Calculated properties

Compound, Space group, System, Method, Remark, Result, expt.
filled skutterudite PrFe₄P₁₂, -, -, optB88-vdW, 4f moments left out, m_spin(Fe) 0.00 μ_B, -
thorium oxide sulfide, "P4/nmm, #129", -, PBEsol, -, V/N 17.3 A^3/atom, volume 17.66 Å³/atom (diffraction)
monazite lanthanum(III) phosphate, -, -, HSE06, -, calculated smallest direct gap 7.59 eV, band gap 8.7 eV
cerium tetraboride, "P4/mbm, #127", -, optB86b-vdW, -, a-axis length 7.169 angstrom; c 4.070 angstrom, "a = 7.202, c = 4.093 Å (tetragonal)"
Sm2O3, C2/m, -, PBE0, -, V/N 14.9 A^3/atom, volume 14.97 Å³/atom (diffraction)
Rb₂CuVS₄, "Fddd, #70", -, PBE+U, -, V/N 28.1 A^3/atom, "volume 26.55 Å³/atom (293 K, diffraction)"
scheelite-type SrMoO4, I41/a, -, r2SCAN0, -, a-axis length 5.389 angstrom; c 11.919 angstrom, "a = 5.39, c = 12.02 Å (tetragonal)"
Ba₂B₆O₉(OH)₄, "P2₁, #4", r2SCAN-optimized structure, QSGW, -, calculated smallest direct gap 10.28 eV, -